Calculated properties

| compound | space group | system | measured | theory | remark | result |
|---|---|---|---|---|---|---|
| beta-TeO2 | - | - | optical gap 3.7 eV (optical absorption) | vdW-DF2 | - | calculated lowest direct band-gap energy E_dir 2.469 eV |
| MgCd3SSe3 | P3m1 | -3% biaxial strain in the (0001) plane | - | r²SCANh | - | calculated lowest direct band-gap energy E_dir 1.990 eV |
| mercury phosphide (HgP2) | P63/mmc, No. 194 | +3% biaxial strain in the (0001) plane, other dimensions held | - | HSE06+D3 | - | calculated lowest direct band-gap energy E_dir 1.001 eV; mean in-plane stress (negative in compression) 3.638 GPa |
| Te2Se | P63mc, No. 186 | started as P63mc | - | B3LYP | - | calculated lowest direct band-gap energy E_dir 1.271 eV |
| K2HfBr5I | I4mm, No. 107 | on the lattice of Tl2HfBr5I | - | M11 | - | calculated lowest direct band-gap energy E_dir 8.723 eV; median of the energy distribution of optical transitions 14.17 eV |
| Sr2BaAsPO8 | R3m, No. 160 | - | - | hybrid DFT (HSE06) | - | calculated lowest direct band-gap energy E_dir 6.417 eV; median of the energy distribution of optical transitions 13.01 eV |
| Al6AsN5 | P31m | - | - | TASK | - | calculated lowest direct band-gap energy E_dir 4.447 eV |
| strontium lead nitride (SrPb2N2) | P-3m1, No. 164 | - | - | HSEsol | - | calculated lowest direct band-gap energy E_dir 1.111 eV |
| scandium selenide (Sc2Se3) | Fddd, No. 70 | +2% biaxial strain in the (001) plane, other dimensions held | unstrained Sc2Se3 (Fddd): band gap 2.13 eV | DFT (LDA) | - | calculated lowest direct band-gap energy E_dir 0.639 eV |
| CsSrCaO6Cl | R3, No. 146 | - | - | hybrid DFT (HSE06) | - | calculated lowest direct band-gap energy E_dir 3.579 eV |
| ordered PbMgS0.5Se1.5 | P3m1, No. 156 | - | - | DFT (LDA) | - | calculated lowest direct band-gap energy E_dir 1.538 eV |
| rubidium sodium technetium oxide (RbNa2TcO4) | I-4, No. 82 | - | - | hybrid DFT (HSE06) | - | calculated lowest direct band-gap energy E_dir 2.485 eV |
| Bi2AlS4I | C2/m, No. 12 | - | - | LDA (VWN) | - | calculated lowest direct band-gap energy E_dir 1.303 eV |
| ordered In0.4Al0.2Ga0.4P0.8As0.2 | Cm, No. 8 | +2.4% uniaxial strain along [100] | - | hybrid DFT (HSE06) | - | calculated lowest direct band-gap energy E_dir 1.777 eV; elastic strain energy 5.066 meV/atom; σ (uniaxial, tension positive) 2.930 GPa |
| MgBe3Ge4P8 | C2, No. 5 | -2.25% biaxial strain in the (001) plane | - | hybrid DFT (HSE06) | - | calculated lowest direct band-gap energy E_dir 1.463 eV; hole eff. mass (directional harmonic avg.) 0.315 m_e; mean in-plane stress (negative in compression) -4.554 GPa |
| potassium tin arsenide (K2SnAs2) | Ibam, No. 72 | - | - | DSH | - | calculated lowest direct band-gap energy E_dir 2.107 eV |
| C10H16N2O8Pd | P1, No. 1 | - | - | GW (G₀W₀@r²SCAN) | - | calculated lowest direct band-gap energy E_dir 5.524 eV |
| ordered Si0.5Ge0.5 | P-4m2, No. 115 | - | - | hybrid DFT (HSE06) | - | calculated lowest direct band-gap energy E_dir 1.168 eV; median of the energy distribution of optical transitions 4.606 eV |
| Na2ScH5 | P4/mmm | - | - | N12 | - | calculated lowest direct band-gap energy E_dir 1.415 eV |
| Zn5HgS6 | P1 | - | - | hybrid DFT (HSE06) | - | calculated lowest direct band-gap energy E_dir 2.449 eV; median of the energy distribution of optical transitions 6.231 eV |
| cesium gold mercury sulfide (CsAuHgS2) | Cmme, No. 67 | - | - | evGW@r²SCAN | - | calculated lowest direct band-gap energy E_dir 3.274 eV |
| magnesium tantalum nitride (Mg2TaN3) | C2/c, No. 15 | - | - | hybrid DFT (HSE06) | - | calculated lowest direct band-gap energy E_dir 3.446 eV; hole eff. mass (directional harmonic avg.) 0.588 m_e |
| palmierite-type Sr3V2O8 | - | +1.5% uniaxial strain along [1-100] | unstrained Sr3V2O8 (R-3m): band gap 3.75 eV (powder, UV-vis diffuse reflectance) | DD-PBE0 | - | calculated lowest direct band-gap energy E_dir 6.287 eV |
| ZrTi2GeO8 | Cm, No. 8 | at 5 GPa | - | HSEsol | - | calculated lowest direct band-gap energy E_dir 4.519 eV |
| BaSrYVO6 | I-4 | on the lattice of BaSrYTaO6 | - | hybrid DFT (HSE06) | - | calculated lowest direct band-gap energy E_dir 2.822 eV |
| Zn3SSe2 | P3m1, No. 156 | - | - | MVS | - | calculated lowest direct band-gap energy E_dir 2.700 eV |
| GeSi2O6 | C222, No. 21 | - | - | mBJ | - | calculated lowest direct band-gap energy E_dir 7.271 eV |
| C7H9NO2S | P1 | - | - | rVV10 | doubtful: the cell isn't fully relaxed | calculated lowest direct band-gap energy E_dir 3.955 eV |
| HgCd4SeTe4 | Cm | at 4.5 GPa | - | B1WC | - | calculated lowest direct band-gap energy E_dir 1.186 eV |
| ordered KIn0.5Ga0.5Sb | Cm, No. 8 | - | - | DFT (r2SCAN) | - | calculated lowest direct band-gap energy E_dir 0.467 eV |
| K3SeO4F | I4/mcm, No. 140 | - | - | HSE06@PBE | - | calculated lowest direct band-gap energy E_dir 6.278 eV |
| Mg6GeO8 | Fm-3m, No. 225 | -1.6% biaxial strain in the (001) plane | - | DD-r²SCANH | - | calculated lowest direct band-gap energy E_dir 8.178 eV |